Experiment gives SiO2 (P3221) a volume of 12.57 Å³/atom (diffraction). When alpha-quartz silicon(IV) oxide (space group P3₂21) is calculated with PBEsol, the volume is 12.9 Å³ per atom.

We ran PET-OMat-S (machine-learned potential) on CoAu2CdZn4 (space group R-3m) and found that its volume is 15.7 Å³ per atom.

We ran PET-OMat-S (machine-learned potential) on Nb₃Ta₄C₇ (space group R3m) (-2% biaxial strain in the (0001) plane) and found that its volume is 11.1 Å³ per atom.

When Cu₂AgCo (space group Pmm2) is calculated with EAM (force field), the volume is 13.3 Å³ per atom.